Calculated properties

* ordered W0.75Mo0.25 (space group P2/m), -2.4% biaxial strain in the (100) plane, other dimensions held: rev-vdW-DF2 calculated electronic band gap 0.0 eV
* spinel Al2CdSe4: SCAN calculated electronic band gap 2.0 eV [lab value: Al2CdSe4 (I-4): band gap 3.08 eV (13 K, optical energy gap)]
* ZnHgSeTe (space group R3m): MACE-MPA-0 (machine-learned potential) bulk modulus B0 41 GPa
* In2Sc5N7 (space group C2/m), -0.75% biaxial strain in the (001) plane: DFT-r2SCAN calculated electronic band gap 1.3 eV
* ZrSc2N2S2 (space group P-6m2): HSEsol calculated smallest valence-to-conduction band gap at the same k-point 1.845 eV
* Pt3Pd3FeMn (space group P2/m): MACE-MPA-0 (machine-learned potential) E_form -0.2 eV/atom
* NiO (space group Fm-3m), at 10 GPa: DFT-PBE (remark: doubtful) lattice parameter along the a axis 4.101 Å, theoretical density 7.194 g cm⁻³, mean nearest-neighbour distance 2.050 Å, smallest first-neighbour distance of oxygen 2.050 Å, maximum first-shell O–neighbour separation r_max 2.050 Å, relative change in volume ΔV/V0 -4.264 % [lab value: NiO (Fm-3m): a = 4.177 Å (undoped); NiO (Fm-3m) at ambient pressure: density 6.67 g/cm³ (slightly nickel-deficient)]
* ordered Sc0.625Al0.375N (space group R-3m), at 8 GPa: PET-MAD-S 1.6 (machine-learned potential) volume per atom 10 Å3/atom
* Si3C (space group P-4m2): DFT-PBEsol density of electronic states g(E) within roughly 0.2 eV on either side of the Fermi level 0.152 states/eV per atom, Fermi velocity averaged over the Fermi surface 4.059 10⁵ m/s
* YHg (space group Pm-3m): DFT-PBEsol density of electronic states g(E) within roughly 0.2 eV on either side of the Fermi level 1.089 states/eV per atom, Fermi velocity averaged over the Fermi surface 3.389 10⁵ m/s, directionally averaged bare plasma frequency 4.457 eV, direction-averaged resistivity scaling figure of merit (ρ0λ) 12.17 10⁻¹⁶ Ω m²
* AgNi3 (space group Cmmm): DFT-PBE volume per atom 13 Å3/atom
* NiCoGeSi (space group P21), +0.8% biaxial strain in the (001) plane: DFT-PBE lattice parameter along the a axis 4.613 Å, b-axis length 4.591 Å, c 4.546 Å, theoretical density 7.532 g cm⁻³, mean nearest-neighbour distance 2.375 Å, smallest first-neighbour distance of nickel 2.364 Å